When TlGeTaO5 (Pna2_1) is calculated with HSE, the computed band gap is 4.92 eV.

When Ba3ScTe5 (P6_3/mcm) is calculated with r2SCAN, for the best-conducting or the mean polarisation, the photon energy at which transitions between bands give an ε2 of 1 for the best-conducting or the mean polarisation is 0.36 eV.

We ran Boltzmann equation in r2SCAN on ordered Sr0.5Ca0.5O (R-3m) (temperature: 300, grain: 20) and found that its mean lattice thermal conductivity at 300 K by the Boltzmann equation in r2SCAN is 8.51 W/(m K), its lattice thermal conductivity in its worst direction at 300 K by the Boltzmann equation in r2SCAN is 8.34 W/(m K), its ratio of the best direction's lattice thermal conductivity to the worst's at 300 K by the Boltzmann equation in r2SCAN is 1.03, its mean width of the phonons, as a share of their frequency, at 300 K by the Boltzmann equation in r2SCAN is 2.37 %, its share of the lattice thermal conductivity that is tunnelling between modes at 300 K by the Boltzmann equation in r2SCAN is 2.20 % and its mean lattice thermal conductivity in r2SCAN at 300 K in grains of 20 nm is 3.9 W/(m K).

When beta′-molybdenum trioxide is calculated with HSE, the computed band gap is 2.83 eV. As measured, MoO3 (Pnma) has a band gap of 2.9 eV (direct).

When PbLa2Te4 (I-42d) is calculated with optB86b-vdW, the density is 7.29 g/cm³ and the energy above competing phases is 19 meV/atom.

When LaYSb2Se6 (P2_1/c) is calculated with TASK, the computed excess of the least direct gap over the band gap in TASK is 0.00 eV.

When WRe8C (Pmn2_1) is calculated with r²SCAN, the mean linear thermal expansion at 300 K in the full quasi-harmonic approximation by r2SCAN is 5.8 10⁻⁶/K and the share of the positive part of the expansion at 300 K that modes with a negative Grüneisen parameter cancel, by r2SCAN is 0.00 %.

We ran r2SCAN+rVV10 on the (221) surface of CO2 (Pa-3) and found that its surface energy is 0.14 J/m².

When BaY4Ge3Si2O17 (P-1) is calculated with fully quasi-harmonic phonons in HSE06 (with r2SCAN's k-mesh correction), the mean linear thermal expansion at 300 K in the full quasi-harmonic approximation by HSE06 is 3.8 10⁻⁶/K.

When ReGe2 (C2/m) is calculated with r²SCAN, the spin polarisation of the current, negative for the minority spin is 0.00 %, the lowest plasma frequency of any direction is 1.33 eV, the highest plasma frequency of any direction is 2.44 eV, the resistivity times mean free path is 38.7 10⁻¹⁶ Ω m², the resistivity times mean free path, along the best axis is 24.3 10⁻¹⁶ Ω m² and the resistivity times mean free path, along the worst axis is 60.0 10⁻¹⁶ Ω m².

We ran r2SCAN+rVV10 on Zn3In2F8 (C2/m) and found that its density-of-states mass of the electrons is 1.60 mₑ, its density-of-states mass of the holes is 2.81 mₑ, its electrons' least distance to the next band, among the states near their edge is 0.06 eV, its electron mass in the lightest direction is 0.63 mₑ, its electron mass in the heaviest direction is 0.92 mₑ and its distance from the electrons' edge to the other spin's is 0.00 eV.

We ran r²SCAN on Mo5Si3C Nowotny phase and found that its volume is 13.3 Å³ per atom.

We ran r²SCAN on CuTaVO6 (P21/c) and found that its largest atomic moment is 0.69 μB, its magnetisation is 0.00 T and its lead of parallel spins over the best other order is -1 meV per magnetic atom.

When NaNi2O4 (P21/m) (temperature: 300) is calculated with Boltzmann equation in r2SCAN+U (remark: without scattering by spins), the mean lattice thermal conductivity at 300 K by the Boltzmann equation in r2SCAN+U is 13.61 W/(m K), the lattice thermal conductivity in r2SCAN+U at 300 K in the worst direction is 3.33 W/(m K) and the ratio of the lattice thermal conductivity in r2SCAN+U at 300 K in the best direction to that in the worst is 6.9.

We ran r2SCAN+rVV10 on Au3Sn2 (R-3m) and found that its net moment is 0.00 μB per atom.

We ran r²SCAN on Zr7Al4C10 (P-3m1) and found that its shear modulus is 155 GPa and its Young's modulus is 373 GPa.

We ran GGA-PBEsol on CaLaY2Te4 (P4/mmm) and found that its density is 6.02 g/cm³, its energy above competing phases is 51 meV/atom and its states at Fermi level is 0.50 per eV per atom.

When the 9R-barium ruthenate(10-10) surface is calculated with r²SCAN, the surface energy is 1.03 J/m².

When Bi3IrO7 (Cmcm) is calculated with r²SCAN, the ratio of the second-greatest to the greatest of the three principal plasma energies is 0.98, the share of sunlight that a flat surface absorbs is 72 %, the transmittance of daylight through a film 10 nm thick is 81 %, the plasmonic quality −ε1/ε2 at 633 nm is 0.00, the reflectance at 633 nm is 13 % and the contrast of the reflectance between polarisations at 633 nm is 5 points.

When cadmium peroxide (Pbca) is calculated with r²SCAN, the density is 6.35 g/cm³ and the cohesive energy is 2.91 eV/atom.

We ran r2SCAN+rVV10 on lanthanum ditelluride (P4/nmm) and found that its density is 6.86 g/cm³, its energy above competing phases is -7 meV/atom, its cohesive energy is 4.72 eV/atom and its states at Fermi level is 0.189 per eV per atom. Measurements on it find a density of 6.82 g/cm³ (Fe2As structure).

We ran r²SCAN on HoCo3B2 (P6/mmm) (remark: 4f moments left out) and found that its largest atomic moment is 0.59 μB, its magnetisation is 0.00 T, its size of the spin polarisation at Fermi level is 0.00 % and its lead of parallel spins over the best other order is -15 meV per magnetic atom. As measured, it has a saturation moment per atom of 1.627 μB (magnetization at 4.2 K up to 7 T). As measured, HoCo3B2 (phase not stated) has an ordered moment of 5.08 μB (for Ho, 4.5 K, neutron diffraction).

When Re4PS8Br2 (P-1) is calculated with vdW-DF-cx, the volume is 21.8 Å³ per atom.

When Y17Bi3HF59 (Pm) is calculated with r²SCAN, the density is 5.53 g/cm³, the energy above competing phases is 27 meV/atom and the cohesive energy is 5.77 eV/atom.

We ran HSE on lanthanum manganite (Pnma) (remark: with a line 83% as strong at 500 cm⁻¹) and found that its strongest Raman line above 50 cm⁻¹ in HSE06 is 618 cm⁻¹.

When Mo6B5 (Amm2) (spin-orbit: if heavy) is calculated with anisotropic Eliashberg theory in r2SCAN, the superconducting temperature by anisotropic Eliashberg theory in r2SCAN, with any correction for spin-orbit coupling is 9.8 K.

When La2Pt2O7 (Fd-3m) is calculated with r2SCANh, the volume is 13.2 Å³ per atom.

We ran HSE on zinc selenide (P4/nmm) and found that its computed band gap is 2.66 eV. Experimentally, ZnSe (phase not stated) has a band gap of 2.8 eV (77 K).

We ran r2SCAN+rVV10 on the Ba2SbBr(100) surface (Fd-3m) and found that its surface energy is 0.38 J/m².

We ran the Boltzmann equation for a metal (on r2SCAN's electron-phonon coupling, with PBEsol's spin-orbit correction) on Lu2SbTe (R-3m) (spin-orbit: if heavy) and found that its phonon-limited resistivity at 300 K is 21.22 μΩ cm, its phonon-limited resistivity at 300 K along the best direction in r2SCAN, with any correction for spin-orbit coupling is 20.39 μΩ cm, its ratio of the highest to the lowest resistivity by direction in r2SCAN, with any correction for spin-orbit coupling is 1.13, its mean free path of electrons at 300 K in r2SCAN, with any correction for spin-orbit coupling is 8.8 nm, its Drude lifetime of the electrons at 300 K in r2SCAN, with any correction for spin-orbit coupling is 10.6 fs and its resistivity at 300 K of a square wire 8 nm wide in r2SCAN, with any correction for spin-orbit coupling is 44.0 μΩ cm.

When the (0001) surface of Cu3Al (P63/mmc) is calculated with r²SCAN, the surface energy is 1.52 J/m².

When CaGa2Si2As2 (R-3m) is calculated with HSE, the computed least direct gap is 1.08 eV.